Computed values

HgS<sub>2</sub>Zn [P3m1, trigonal] (-1.2% (0001) biaxial strain) was studied in HSE06@PBE, where its theoretical band gap equals 1.43 eV.

GeO<sub>4</sub>Sn [Cmmm, orthorhombic] was studied in DFT (PBEsol), where its shear modulus (Hill average) equals 105.2 GPa, its Young's modulus (Hill average) equals 270.4 GPa, its Poisson's ratio (Hill average) equals 0.286, its longitudinal speed of sound in a polycrystal equals 7.319 km/s and its transverse speed of sound in a polycrystal equals 4.008 km/s.

Within DFT (PBE), pyrophanite (manganese titanate) [R-3, rhombohedral] (remark: doubtful) is found to have a theoretical band gap of 1.02 eV.

Within DFT (PBE), C<sub>4</sub>GeSi<sub>5</sub> [Cm, monoclinic] is found to have a lattice constant a of 17.33 Å, a lattice constant b of 3.199 Å, a lattice constant c of 4.668 Å, a density of 3.476 g/cm³, a mean distance to the nearest neighbour of 1.855 Å and a β of the conventional cell of 105.4 °.

Within DFT (PBEsol), CaCu<sub>2</sub>Si<sub>2</sub> [I4/mmm, tetragonal] is found to have a density of states within about 0.2 eV of the Fermi level of 0.301 states/eV per atom, a Drude plasma energy (mean over directions) of 5.907 eV, a Drude plasma energy (in the basal plane) of 5.512 eV, a Drude plasma energy (along c) of 6.627 eV, a resistivity times mean free path, ρλ (mean over directions) of 12.09 10⁻¹⁶ Ω m² and a resistivity times mean free path, ρλ (in the basal plane) of 13.87 10⁻¹⁶ Ω m².

GeMoAs2F4 [Amm2] was studied in HSE06 hybrid DFT, where its theoretical smallest direct gap equals 1.580 eV.

MoReS<sub>4</sub> [Cm, monoclinic] (+0.5% (100) biaxial strain) was studied in optB88-vdW, where its density of states within about 0.2 eV of the Fermi level equals 0.462 states/eV per atom.

Within MACE-MPA-0 (machine-learned potential), Cu<sub>3</sub>Ni<sub>3</sub>Sn<sub>2</sub> [Pmm2, orthorhombic] (remark: without LO-TO splitting) is found to have a top optical phonon of 215 cm⁻¹.

NbAlB4 [Pmmm] (+1.2% biaxial strain in the (100) plane) was studied in DFT (PBE), where its longest distance from B to its first shell of neighbours equals 1.820 Å and its strain normal to the (100) plane equals -0.444 %.

A 2D form of GaGe<sub>2</sub>S<sub>5</sub>Sb was studied in RPBE (remark: doubtful), where its electron affinity equals 4.74 eV.

Within DFT (PBEsol), strontium thiogallate [Cccm, orthorhombic] (same cell size and shape as CaGa<sub>2</sub>S<sub>4</sub>) is found to have a mean distance to the nearest neighbour of 2.377 Å and a mean distance from the Sr site to its 8 nearest neighbours of 2.995 Å.

Within DFT (PBE), SiTi [Fm-3m, cubic] (ε<sub>biax</sub> = -1.5% in the (001) plane, all other strains zero) is found to have a density of states at the Fermi level of 0.273 states/eV per atom, a mean Fermi velocity of 3.182 10⁵ m/s and a mean in-plane stress, positive in tension of -4.967 GPa.

Within DFT (PBEsol), Cu<sub>3</sub>Mg<sub>2</sub>Zn [R-3m, rhombohedral] (remark: doubtful: it includes the strain energy of another functional's geometry) is found to have an energy of formation of -0.17 eV per atom.

Within AM05, Al<sub>4</sub>AsP<sub>3</sub> [P-4m2, tetragonal] is found to have a volume of 21.3 Å³ per atom.

Co<sub>7</sub>Fe<sub>3</sub> [Amm2, orthorhombic] (+2% (001) biaxial strain) was studied in DFT (PBEsol), where its longest distance from Fe to its first shell of neighbours equals 2.533 Å and its strain normal to the (001) plane equals -1.841 %.

HfSi<sub>4</sub>TiZr<sub>2</sub> [Pm, monoclinic] was studied in DFT (PBE) (remark: doubtful: it includes the strain energy of another functional's geometry), where its energy of formation equals -0.85 eV per atom.

Within SevenNet-0 (machine-learned potential), Al2AsSb [R3m] (+1.6% biaxial strain in the (10-10) plane) is found to have an energy relative to the unstrained cell of 3.689 meV/atom and a mean in-plane stress, positive in tension of 1.373 GPa.

E-phase NiSiTi (-2% (001) biaxial strain) was studied in PET-OMAD-S (machine-learned potential), where its energy relative to the unstrained cell equals 10.66 meV/atom and its mean in-plane stress, positive in tension equals -6.935 GPa.

Within r2SCAN meta-GGA, yttrium niobate [P2<sub>1</sub>/c, monoclinic] is found to have an energy of formation of -3.41 eV per atom.

Ti2PdNiSi4 [Pm] (+1.2% uniaxial strain along [001]) was studied in DFT (PBEsol), where its density of states within about 0.2 eV of the Fermi level equals 0.472 states/eV per atom, its energy relative to the unstrained cell equals 0.645 meV/atom and its uniaxial stress, positive in tension equals 1.167 GPa.

Within optB86b-vdW, TaNbC [P-3m1] (-1.5% biaxial strain in the (11-20) plane) is found to have a volume of 13.6 Å³ per atom.

Within PBE+D3(BJ)+SOC, HgLi<sub>4</sub>Na<sub>2</sub>Pb [P4/mmm, tetragonal] (-0.8% (001) biaxial strain) is found to have a density of states within about 0.2 eV of the Fermi level of 0.411 states/eV per atom.

Within r2SCAN+D3(BJ), S<sub>3</sub>Se<sub>4</sub>TeW<sub>4</sub> [Cm, monoclinic] (+0.8% uniaxial deformation along [010]) is found to have a lattice constant a of 26.75 Å, a lattice constant b of 3.303 Å, a lattice constant c of 5.655 Å, a density of 8.665 g/cm³, a mean distance to the nearest neighbour of 2.472 Å and a shortest distance from Te to its first shell of neighbours of 2.696 Å.

Within HSE06 hybrid DFT, a 2D form of MoSeTe is found to have a theoretical band gap of 1.91 eV.

WRuO4 [Cmmm] (-1% biaxial strain in the (010) plane) was studied in DFT (PBEsol), where its volume equals 10.5 Å³ per atom.

Within PBE+D3(BJ), a sheet of ZnCl2 is found to have a theoretical band gap of 4.65 eV.

AsCa<sub>3</sub>Cl<sub>3</sub> [Pm-3m, cubic] was studied in r2SCAN meta-GGA, where its volume equals 27.2 Å³ per atom.

Within HSE06@PBE, a 2D form of Bi<sub>2</sub>SeTe<sub>2</sub> (ε<sub>biax</sub> = -0.75% in plane) is found to have an ionization potential of 5.40 eV.

GeHfSi<sub>7</sub>Ti<sub>7</sub> [Pm, monoclinic] was studied in r2SCAN meta-GGA, where its volume equals 15.2 Å³ per atom.

anti-CdI2-type CTa<sub>2</sub> was studied in PET-MAD-S 1.6 (machine-learned potential), where its elastic constant C44 equals 101.6 GPa, its Poisson's ratio (Hill average) equals 0.284, its longitudinal speed of sound in a polycrystal equals 5.248 km/s, its transverse speed of sound in a polycrystal equals 2.880 km/s and its elastic Debye temperature equals 398.3 K.

Within PBE+D3(BJ), Cl<sub>2</sub>N<sub>2</sub>NbW [Cm, monoclinic] (-1.2% (100) biaxial strain) is found to have a lattice constant a of 11.15 Å, a lattice constant b of 3.039 Å, a lattice constant c of 5.270 Å, a density of 7.075 g/cm³, a mean distance to the nearest neighbour of 2.175 Å and a shortest distance from W to its first shell of neighbours of 1.981 Å.

As measured, unstrained FeSi (cubic FeSi (B20), P213) has a smallest direct gap of 0.07 eV (single crystal, 7 K, spectroscopic ellipsometry). Within DFT-LDA, epsilon-iron monosilicide (+1% (111) biaxial strain) (remark: doubtful: the gap is so narrow that the bands may be crossed or inverted) is found to have a theoretical smallest direct gap of 0.133 eV.